Computed values

DFT (PBEsol) gives SnNiCuAg (space group #216) an a of 6.165 Å.

DFT (PBE) predicts that diamond-cubic germanium has a DOS within ~0.2 eV of EF of 0.030 states/eV per atom.

r2SCAN+rVV10 gives WC-type niobium nitride (space group #187) a DOS within ~0.2 eV of EF of 0.090 states/eV per atom.

optB88-vdW predicts that the (11-20) surface of Ge3Si (space group P3m1) (6.0 Å film, hydrogen-capped) (remark: doubtful: it includes the strain energy of another functional's geometry) has a γ (relative to bulk and molecular H2) of 0.392 J/m2.

DFT (PBEsol) predicts that Al_{Zn} in ZnCdMg4O6 (space group #164) (1 in 4) has a ΔE_sub of -2.13 eV.

DFT (PBE) gives a (110) slab of tetrataenite (FeNi) (5.3 Å film) (remark: doubtful: the k-mesh, or the interpolation on it, may be too coarse) a DOS within ~0.2 eV of EF of 1.004 states/eV per atom and a spin polarization P close to the Fermi level of -67.38 %.

DFT (r2SCAN) gives the (0001) surface of hcp Pb (space group P63/mmc) (17.5 Å film) (remark: doubtful: it includes the strain energy of another functional's geometry) a specific surface energy of 0.25 J/m2. As measured, Pb (fcc, Fm-3m) has a mean surface energy of 0.61 J/m² (best value, extrapolated to 0 K).

DFT (PBEsol) predicts that v_{Cd}^0 in HgCdSSe (space group #160) (28-atom cell) (remark: doubtful: the moment doesn't fit the electron count, so bands are partly filled on this k-mesh) has a M_tot per cell of 0.735 μ_B and a highest spin moment of any atom of 0.081 μ_B.

WC gives Al5As2PSb2 (space group #5) an orientationally averaged effective hole mass (harmonic average) of 0.242 m0.

DFT (r2SCAN) gives F_{i}^0 in Ta2F (space group #69) (36-atom cell) a maximum atomic displacement in the host lattice of 0.361 Å.

DFT (LDA) predicts that a (100) slab of NiRhAs (space group #129) (7.1 Å film) has a work function Φ of 4.83 eV.

hybrid DFT (HSE06) predicts that a thin (100)-oriented layer of ordered Zr0.5Ti0.5O2 (about 10 Å thick, with S for the outermost O) has an ionisation energy of 8.06 eV.

DFT (LDA) gives P_{Si} (site 1 of 2) in 4H-silicon carbide (under +1% of biaxial strain in the (0001) plane, 1 in 16) (remark: doubtful: it includes the strain energy of another functional's geometry) a ΔE_sub of 2.00 eV.

PET-OMat-S (machine-learned potential) gives the (001) surface of galena (PbS) (space group Fm-3m) (14.7 Å film) a specific surface energy of 0.20 J/m2.

DFT (LDA) gives a (001) slab of MnP-type chromium phosphide (8.8 Å film) (remark: doubtful) a work function Φ of 5.05 eV.

CHGNet 0.3.0 (machine-learned potential) predicts that Si3GeC4 (space group P-43m) has a G_Hill of 49.36 GPa, a Young's modulus E in the Hill approximation of 135.1 GPa, an excess enthalpy over a mechanical mixture of F-43m SiC and F-43m GeC of -16.25 meV/atom, a Hill-averaged Poisson ratio of 0.369, a Vickers hardness predicted by an empirical model of 7.453 GPa and a polycrystalline longitudinal sound velocity of 7.784 km/s.

DFT (PBE) predicts that a (100) slab of Cu2Ni (space group #12) (11.4 Å film) has a DOS within ~0.2 eV of EF of 0.942 states/eV per atom.

DFT (LDA) gives the (100) surface of collapsed tetragonal CaFe2As2 (space group I4/mmm) (7.9 Å film) (remark: doubtful) a work function Φ of 4.15 eV. Experimentally, CaFe2As2 (122-type iron arsenide, I4/mmm) has a work function of 2.7 eV ((001) face, photoemission spectroscopy).

DFT (LDA) predicts that boron nitride (space group #187) has a B0 of 156 GPa. As measured, BN (cubic, F-43m) has a bulk modulus of 370 GPa.

DFT (LDA) gives an ultrathin sheet of 1T-tin diselenide (3 layers) a cleavage energy Ecl of 0.21 J/m2.

r2SCAN+rVV10 gives Au_{Pd} (site 2 of 3) in Pd4Y3 (space group #148) (1 in 16) a DOS within ~0.4 eV of EF of 0.517 states/eV per atom.

DFT (PBE) predicts that a (010) slab of PbCl2-type barium chloride (7.1 Å film) has a specific surface energy of 0.25 J/m2.

DFT (PBEsol) predicts that AlIn2Cu3O6 (space group #12) has a closest atom–atom distance of 1.800 Å.

DFT (PBEsol) predicts that GaIn4P2Sb3 (space group #8) has an atomic volume of 29.4 Å³/atom.